Cd2HgZnSe4 (#156) by r2SCAN+rVV10 (remark: doubtful: it includes the strain energy of another functional's geometry) -> ΔHf -0.59 eV atom⁻¹
NaLaPI (#123) by PBE -> elastic stiffness constant C33 63.40 GPa, elastic stiffness constant C44 13.24 GPa, νH 0.257, aggregate compressional wave velocity VP 4.056 km/s, transverse acoustic velocity vT in polycrystalline form 2.318 km/s, Debye temperature ΘD from the average sound velocity 245.8 K
Rb2MoO4 (#12), uniaxial [100] strain of +2% by PBE -> longest O bond length in the first coordination shell 1.787 angstrom, mean transverse strain ε_trans -0.594 %
AuGaTe2 (#164), fixed AuAlTe2 cell by r2SCAN+rVV10 -> calculated band gap 0.00 eV
In2PAs (#160), +3% equibiaxial strain in (0001) by GFN1-xTB (tight binding) -> volume per atom 28.2 Å^3/atom
Ta2O5 (Pmm2), +2% biaxial strain in the (001) plane, other dimensions held by PET-MAD-S 1.6 (machine-learned potential) -> strain energy 13.40 meV/atom, half-trace of the in-plane stress tensor (compression negative) 8.713 GPa
Zn2SSe (#160) by PBE -> a-axis lattice constant 3.953 angstrom, c 19.39 angstrom, crystallographic density Dx 4.592 g/cm3, average nearest-neighbour interatomic distance 2.390 angstrom
KNbO3 (P4mm), -1.5% uniaxial strain along [110] by r²SCAN -> frequency of the lowest Γ-point optical mode (negative values denote imaginary frequencies) -70.27 cm⁻¹, average ε∞ 4.997, static refractive index n(0) averaged over directions 2.236; vs expt.: unstrained KNbO3 (Amm2): electronic permittivity = 4.69, refractive index = 2.3
InGaAlP3 (#44) by HSE06@PBE -> calculated band gap 2.22 eV
MgHg (#166) by PBE -> mean density of states in a window of roughly ±0.2 eV centred on EF 0.404 states/eV per atom, average Fermi velocity 10.85 10⁵ m/s
chalcopyrite AgGaS2 (#122) by PBEsol -> calculated min. direct gap 0.734 eV; vs expt.: band gap = 2.7 eV (77 K, photoluminescence excitation)
Na6AsPO8 (P23), at 7.5 GPa by PBEsol (remark: doubtful) -> harmonic mean of the directional hole effective masses 3.866 m₀
MoSe2, sheet by GFN1-xTB (tight binding) -> average in-plane Young's modulus Y2D 74.29 N/m
HfNb3Si4 (#6) by LDA -> volume per atom 15.2 Å^3/atom
Co4NiAl5 (#83) by TPSS (remark: doubtful: it includes the strain energy of another functional's geometry) -> ΔHf -0.61 eV atom⁻¹
NbWTi2O8 (Pm) by vdW-DF -> ΔHf -2.81 eV atom⁻¹
PbMgSeTe (#160) by AM05 -> ΔHf -0.74 eV atom⁻¹
SnO (#31) by LDA -> calculated min. direct gap 1.864 eV; vs expt.: SnO (P4/nmm): smallest direct gap = 2.5 eV
GaInY2As4 (#123) by r²SCAN -> mean density of states in a window of roughly ±0.2 eV centred on EF 0.386 states/eV per atom
Fe2CoNi2 (#166), +0.75% equibiaxial strain in (0001) by MACE-MPA-0 (machine-learned potential) -> strain energy 1.449 meV/atom, half-trace of the in-plane stress tensor (compression negative) 2.649 GPa
Li4In2GaAs (#166) by PBE -> mean density of states in a window of roughly ±0.2 eV centred on EF 0.308 states/eV per atom
rock-salt ZnO, +3% equibiaxial strain in (001) by LDA -> volume per atom 9.6 Å^3/atom; vs expt.: unstrained ZnO (P63mc): volume = 11.90 Å³/atom (293 K, diffraction)
MgLiSn (#216), uniaxial [111] strain of +3% by PBEsol -> a-axis lattice constant 6.374 angstrom, crystallographic density Dx 3.849 g/cm3, average nearest-neighbour interatomic distance 2.750 angstrom, minimum distance from Li to its nearest neighbors 2.749 angstrom, longest Li bond length in the first coordination shell 2.794 angstrom, mean transverse strain ε_trans -0.784 %
SbFeO3 (#160) by r2SCAN+rVV10 -> harmonic mean of the directional hole effective masses 1.416 m₀, maximum site-projected spin moment 3.974 μ_B